AlBP2 (space group No. 156), (11-20) biaxial strain, ε = -0.5% by DFT-PBE => cell volume per atom 16.0 Å3/atom
rhombohedral MoB2 by DFT-r2SCAN => ρλ along the c-axis 6.709 10⁻¹⁶ Ω m²
zinc-blende SiC by DFT-HSE06 => calculated band gap Eg 2.25 eV [expt.: band gap 2.3 eV (β (cubic, 3C))]
SnSi3 (space group P-4m2), -1.6% uniaxial strain along [100] by DFT-r2SCAN => c 5.785 Å, calculated density 3.637 g/cc, mean nearest-neighbor separation 2.427 Å, shortest bond length from Si to its first coordination sphere 2.380 Å, maximum first-shell bond length around silicon 2.560 Å, mean lateral strain ε_lat 0.330 %
In2AlP2As (space group No. 156), at the lattice parameters of Ga2AlP2As by r2SCAN+rVV10 => calculated direct band gap 2.422 eV
alpha-AlH3, (0001) biaxial strain, ε = +1.5% by DFT-PBEsol => isotropic shear modulus μ (Hill approximation) 44.55 GPa, E_VRH 91.61 GPa, single-crystal elastic constant C11 77.99 GPa, single-crystal elastic constant C12 -14.16 GPa, single-crystal elastic constant C13 17.41 GPa
hexagonal Na3Sb, (0001) in-plane biaxial strain of +2%, no out-of-plane cell relaxation by DFT (LDA) => direction-averaged hole mass mh (harmonic mean) 0.175 m_e, E_strain 4.164 meV atom⁻¹, ⟨σ∥⟩ (tension positive) 1.208 GPa
w-BN (space group No. 186) by DFT-PBE => bulk modulus K 374 GPa [expt.: bulk modulus 400 GPa (wurtzite, 300 K)]
Ta2Mo2CN (space group I-4m2) by DFT-r2SCAN => bulk modulus K 284 GPa
TaMo2 (space group No. 139) by DFT-PBEsol => Debye temperature ΘD from the average sound velocity 396.3 K
Sn4SbAs3 (space group Pm-3m) by PET-OMAD-S (machine-learned potential) => Debye temperature ΘD from the average sound velocity 229.2 K
MoP (space group No. 187), at 6 GPa by DFT-PBEsol => length of lattice vector a 3.175 Å, c 3.158 Å, calculated density 7.643 g/cc, mean nearest-neighbor separation 2.419 Å, shortest bond length from Mo to its first coordination sphere 2.419 Å, maximum first-shell bond length around molybdenum 2.419 Å [expt.: MoP (WC type, P-6m2) at ambient pressure: a = 3.23, c = 3.2 Å; MoP (hexagonal, P-6m2) at ambient pressure: density 7.34 g/cm³ (298 K)]
xenotime-type LuPO4 by DFT-PBEsol => isotropic shear modulus μ (Hill approximation) 72.13 GPa, E_VRH 187.7 GPa, single-crystal elastic constant C11 294.4 GPa, single-crystal elastic constant C12 33.23 GPa, single-crystal elastic constant C13 104.2 GPa, single-crystal elastic constant C33 381.4 GPa [expt.: shear modulus 73.3 GPa (Hill average of elastic constants measured by Brillouin scattering), Young's modulus 192.1 GPa (Hill average of elastic constants measured by Brillouin scattering), C11 320 GPa (Brillouin scattering), C12 36 GPa (Brillouin scattering), C13 115 GPa (Brillouin scattering), C33 382 GPa (Brillouin scattering)]
LaZn (space group No. 221) by DFT-PBEsol => DOS within ~0.2 eV of EF 1.012 states/eV per atom, Fermi velocity averaged over the Fermi surface 4.261 10⁵ m/s, isotropic shear modulus μ (Hill approximation) 26.93 GPa, E_VRH 69.15 GPa, single-crystal elastic constant C11 73.71 GPa, single-crystal elastic constant C12 43.17 GPa
chalcopyrite ZnSnAs2 (space group I-42d) by PET-OMAD-S (machine-learned potential) => bulk modulus K 58 GPa
rock-salt BaS (space group No. 225), (110) biaxial strain, ε = -2.4% by WC => calculated band gap Eg 1.92 eV [expt.: unstrained BaS (Fm-3m): band gap 3.81 eV (an indirect gap, at an unstated temperature)]
IrPt (space group No. 187) by DFT-r2SCAN => cell volume per atom 14.8 Å3/atom
Mg6BiAs3 (space group No. 8) by HSEsol (remark: doubtful: it includes the strain energy of another functional's geometry) => mixing energy relative to Mg3Bi2 and Mg3As2 in the P-3m1 structure 33.15 meV atom⁻¹
Cu3Au-type Pt3Sn, at 9 GPa by DFT-PBEsol => cell volume per atom 15.5 Å3/atom [expt.: Pt3Sn (Pm-3m) at ambient pressure: volume 16.00 Å³/atom (diffraction)]
rock-salt SrSe (space group No. 225), (001) biaxial strain, ε = +3% by DFT-PBEsol => cell volume per atom 31.4 Å3/atom [expt.: unstrained SrSe (Fm-3m): volume 30.23 Å³/atom (diffraction)]
SrAs2O6 (space group No. 162) by DFT-PBEsol => isotropic shear modulus μ (Hill approximation) 61.87 GPa, E_VRH 158.5 GPa, single-crystal elastic constant C11 277.6 GPa, single-crystal elastic constant C12 109.4 GPa, single-crystal elastic constant C13 57.65 GPa, single-crystal elastic constant C33 149.8 GPa
AlB2-type NbB2 (space group P6/mmm), at 6 GPa by DFT-PBEsol => calculated band gap Eg 0.00 eV [expt.: NbB2 (P6/mmm) at ambient pressure: band gap 0 eV (a metal, no gap)]
ordered Mg0.5Hg0.5Se (space group No. 160) by PET-OMAD-S (machine-learned potential) (remark: without LO-TO splitting) => highest-frequency Γ mode without LO–TO splitting 266 cm⁻¹
ordered ZnTe0.75S0.25 (space group No. 215) by PET-OMAD-S (machine-learned potential) => bulk modulus K 54 GPa